Calculated properties

| compound | space group | system | experiment | theory | remark | result |
|---|---|---|---|---|---|---|
| PtAu | P63/mmc | - | - | PBEsol | - | resistivity at 300 K of a square wire 8 nm wide 12.2 μΩ cm |
| IrGaGe | F-43m | - | - | r²SCAN | - | width of the hyperbolic range of photon energy 0.00 eV; chroma C* 10; lightness L* 74; redness a* 7; yellowness b* -7; least plasma energy over polarisations 7.18 eV |
| BaTiN2 | P4/nmm | - | - | HSE06 | - | calculated least direct gap 1.97 eV |
| Li4Au2InSn | R3m | - | - | r²SCAN | - | formation energy -0.5 eV/atom |
| LuPt2Ga2 | I4/mmm | - | - | r²SCAN | - | net magnetic moment 0.0 μB/atom |
| SeO2 | Ama2 | - | - | HSE06 | - | calculated band gap 5.0 eV |
| KNO | P21/c | - | - | r²SCAN | - | calculated band gap 2.9 eV |
| ZrNi3 | P63/mmc | - | - | r²SCAN | - | volume 13 Å³/atom |
| MgAl2Ge2O8 | Cmce | - | - | r²SCAN | - | density 4.54 g/cm³; energy above competing phases 40 meV/atom; cohesive energy 5.59 eV/atom |
| TaTc2As | Fm-3m | - | - | r²SCAN | - | net magnetic moment 0.0 μB/atom |
| NH4BF4 | F-43m | - | - | the Bethe-Salpeter equation for an X-ray absorption spectrum (on r2SCAN's bands) | - | cross-section at the first peak of the B K edge by the Bethe-Salpeter equation 19.103 Mb |
| CuNbCl6 | Cm | - | - | r2SCAN+D4 | - | net magnetic moment 0.0 μB/atom |
| HgCd2S3 | P3m1 | - | - | r2SCAN+rVV10 | without LO-TO splitting | highest zone-center phonon frequency 411 cm-1 |
| NaYS2 | R-3m | - | NaYS2 (R-3m): band gap 4.01 eV (doped, band edge in photoluminescence excitation) | r2SCAN+rVV10 | - | calculated band gap 2.6 eV |
| Ag2Mo3O9(SeO3) | P21/c | - | - | HSE06 | - | calculated band gap 2.7 eV |
| ZrOsSi | Pnma | - | - | r²SCAN | - | density 10.58 g/cm³; energy above competing phases 5 meV/atom; cohesive energy 7.07 eV/atom; states at Fermi level 0.13 per eV per atom |
| Cs2TlSbBr6 | Fm-3m | - | - | HSE06 | - | calculated least direct gap 1.74 eV; density 4.19 g/cm³; energy above competing phases 18 meV/atom |
| Na2PdO2 | Immm | - | - | r²SCAN | - | volume 13 Å³/atom |
| Cs3LaI4Br2 | P-4 | - | - | r²SCAN | - | calculated least direct gap 3.81 eV |
| Pb3TiO6 | R3 | - | - | r²SCAN | - | volume 14 Å³/atom |
| yttrium oxycyanamide (Y2O2(CN2)) | P-3m1 | - | - | r2SCAN+rVV10 | - | volume 14 Å³/atom |
| Li2Mg2Ge2Te5 | P-3m1 | - | - | r2SCAN+rVV10 | - | net magnetic moment 0.0 μB/atom |
| matlockite lead chlorofluoride | - | - | optical gap 4.59 eV (single crystal, transmission edge) | r2SCAN+rVV10 | - | calculated least direct gap 3.89 eV |
| RhAsS | P213 | temperature: 300 | - | Boltzmann equation in PET-MAD, on a structure that the potential relaxed and DFT didn't | - | mean lattice thermal conductivity at 300 K by the Boltzmann equation in a learned potential 31.48 W/(m K); lattice thermal conductivity in its best direction at 300 K by the Boltzmann equation in a learned potential 31.48 W/(m K); lattice thermal conductivity in its worst direction at 300 K by the Boltzmann equation in a learned potential 31.48 W/(m K); ratio of the best direction's lattice thermal conductivity to the worst's at 300 K by the Boltzmann equation in a learned potential 1.00; mean lattice thermal conductivity with one isotope of each element at 300 K by the Boltzmann equation in a learned potential 31.57 W/(m K); mean width of the phonons, as a share of their frequency, at 300 K by the Boltzmann equation in a learned potential 0.3 % |
| Na2AuAs | Cmcm | - | - | r2SCAN, quasi-harmonic to first order | - | mean linear thermal expansion at 300 K by r2SCAN 29.5 10⁻⁶/K; mean Grüneisen parameter at 300 K by r2SCAN 1.61 |
| BiInTe3 | R3m | - | - | r2SCAN+rVV10 | without LO-TO splitting | highest zone-center phonon frequency 196 cm-1 |
| K4Ca3(CO3)5 | P-62m | - | - | r²SCAN | - | net magnetic moment 0.0 μB/atom |
| TlScTe2 | R-3m | - | - | r2SCAN+rVV10 | - | calculated least direct gap 0.61 eV |
| CaY2Te4 | Fd-3m | - | - | HSE06 | - | calculated least direct gap 2.32 eV |
| CsZn2InTe4 | Ama2 | - | - | r²SCAN | - | formation energy -0.7 eV/atom |
| CuReN2 | P63/mmc | temperature: 300 | - | Boltzmann equation in PET-MAD, on a structure that the potential relaxed and DFT didn't | - | share of the lattice thermal conductivity that is tunnelling between modes at 300 K by the Boltzmann equation in a learned potential 0.0 %; share of the heat-carrying phonons' scattering that is by four-phonon collisions at 300 K by the Boltzmann equation in a learned potential 9 %; free path beyond which half of the heat is carried at 300 K by the Boltzmann equation in a learned potential 200.6 nm |
| SrCaHg2 | Fm-3m | - | - | PBEsol | - | net magnetic moment 0.0 μB/atom |